Calculated properties

PbPO2Br in I4mm / DFT (PBEsol) / formation energy -0.99 eV/atom
cinnabar-type HgTe, +1% (11-20) biaxial strain / r2SCAN meta-GGA (remark: without LO-TO splitting) / highest zone-center phonon 178 cm-1 [measured: HgTe (zinc blende, F-43m): highest zone-centre phonon 116 cm⁻¹ (film, 1.5 K, resonant Raman scattering)]
rutile MgF2, [001]–[110] shear strain: +3% / DFT (PBEsol) (remark: without LO-TO splitting) / highest zone-center phonon 507 cm-1 [measured: unstrained MgF2 (rutile, P42/mnm): highest zone-centre phonon 511.2 cm⁻¹ (single crystal, 300 K, Raman spectroscopy)]
Ge5S2Te3 in Cm / DFT (PBEsol) / volume 23.5 Å³/atom
Ag2SnSTe2 in Cmc21 / HISS / computed band gap 0.87 eV
CuPtAl2 in Cmmm / HSE06 hybrid DFT / density of states within about 0.2 eV of the Fermi level 0.194 states/eV per atom / shear modulus (Hill average) 53.97 GPa / Young's modulus (Hill average) 145.8 GPa / Poisson's ratio (Hill average) 0.351 / longitudinal speed of sound in a polycrystal 5.006 km/s / transverse speed of sound in a polycrystal 2.397 km/s
YAu2Mg2 in I4/mmm, on the lattice of YAu2Al2 / r2SCAN meta-GGA / resistivity times mean free path, ρλ (along c) 12.10 10⁻¹⁶ Ω m²
PtAl4 in R-3m / EAM (force field) (remark: doubtful: it relaxed to a cell whose proportions differ from the given one's by over 8%) / bulk modulus 101 GPa
B2AsN in P-4m2, +1% (001) biaxial strain / r2SCAN+D3(BJ)-ATM / computed smallest direct gap 0.184 eV
LaHfCu2 in P4/mmm / HSE06 hybrid DFT / lowest optical phonon at the zone centre (negative if imaginary) 63.13 cm⁻¹
Ge5Si3 in Amm2 / GFN1-xTB (tight binding) / volume 23.4 Å³/atom
Pt3AuInSn in P3m1 / DFT (PBEsol) / bulk modulus 179 GPa
BeZnSeTe in Pmm2, ε_[001] = +1.2%, uniaxial / r2SCAN meta-GGA / mean lattice thermal conductivity at 300 K 18.12 W/(m K) / mean lattice thermal conductivity at 300 K with a single isotope of each element 19.58 W/(m K)
antiperovskite Ti3AlC / DFT (PBEsol) / density of states within about 0.2 eV of the Fermi level 0.577 states/eV per atom
ZrAl3-type Pd3In, +1% (100) biaxial strain / DFT (PBEsol) / energy relative to the unstrained cell 1.849 meV/atom / mean in-plane stress, positive in tension 1.831 GPa
InGa3AlAs5 in R3m / r2SCAN meta-GGA / density 5.042 g/cm³ / mean distance to the nearest neighbour 2.468 Å / lattice constant a 4.070 Å / lattice constant c 49.98 Å / mean distance from the As site to its 4 nearest neighbours 2.496 Å